First-principles data

NbLaPO (#129), S$_{O}$ defect, 1 in every 8 substituted | WC (remark: doubtful: it includes the strain energy of another functional's geometry) | substitution energy E$_{sub}$: 4.49 eV
Hf2ZrSnSe8 (C2/m) | rev-vdW-DF2 | V/N: 26.0 Å3/atom
CoRaO$_{6}$At (#149), (11-20) surface plane, 10.4-Å-thick slab | r2SCAN+rVV10 | conduction band minimum below the vacuum level: 5.17 eV
Au2AgZn (P4/mmm), (110) surface, 4.2 Å film | PBEsol (remark: doubtful) | DOS within ~0.2 eV of E$_{F}$: 0.232 states/eV per atom
B1 uranium antimonide, (001) surface plane, 15.2-Å-thick slab | LDA | theoretical bandgap energy: 0.00 eV [measured: bulk USb (NaCl type, Fm-3m): band gap = 0 eV (metallic, no gap)]
BaBS3 (P1), neutral S vacancy (site 1 of 6), 30-atom cell, from the pure elements | PBEsol | formation enthalpy: 2.12 eV
InCu$_{3}$Se$_{4}$ (#121), (100) surface plane, 5.6-Å-thick slab | HSE06 | ionization potential: 5.35 eV
chalcopyrite CdGeAs2 (I-42d), Be substituting for Cd, 1 in 8 | HSE06 | theoretical largest E$_{g}$ near the Fermi energy: 0.644 eV | theoretical HOMO-LUMO energy gap ΔE$_{HL}$: 0.644 eV [measured: undoped CdGeAs2 (I-42d): band gap = 0.56 eV (295 K, infrared transmission)]
Rb2HOCl (P21/m), (010) surface, 8.8 Å film | HSE12s | conduction band minimum below the vacuum level: 1.25 eV
wurtzite InN (P63mc), Rh substituting for In, 1 in 18 | r2SCAN0 (remark: doubtful) | theoretical largest E$_{g}$ near the Fermi energy: 0.898 eV [measured: undoped InN (P63mc): band gap = 0.7 eV (photoluminescence)]
Bi$_{2}$SnBa (#63), (001) surface plane, 9.0-Å-thick slab | r2SCAN | ⟨d$_{NN}$⟩: 3.198 Å | slab thickness between the outermost nuclei: 8.367 Å | shortest interatomic distance: 3.046 Å
AlIrFeNb (#216), V$_{Nb}^{0}$ defect, 32 atoms per supercell | PBEsol | mean outward displacement of first-shell atoms from the defect site: 0.047 Å | maximum change in position of a host atom: 0.086 Å